Simulation summary

When Heusler Co2MnGa (Fm-3m) is calculated with TPSS, the volume per atom is 11.3 A^3/atom. We ran GGA-PBE on PdCrO2 (C2/m) and found that its calculated band gap is 0.00 eV. Experiment gives PdCrO2 (delafossite, paramagnetic, R-3m) a band gap of 0 eV (metallic, no gap). When NiSn (Pm-3m, No. 221) (same cell size and shape as NiAl) is calculated with SevenNet-l3i5 (machine-learned potential), the compression modulus is 441 GPa. When PbCoSO (Cmcm) is calculated with GGA-PBE, the DOS near EF (about ±0.2 eV) is 0.494 states/eV per atom, the degree of spin polarisation around EF is -88.84 % and the largest local magnetic moment (spin contribution) is 2.356 μ_B.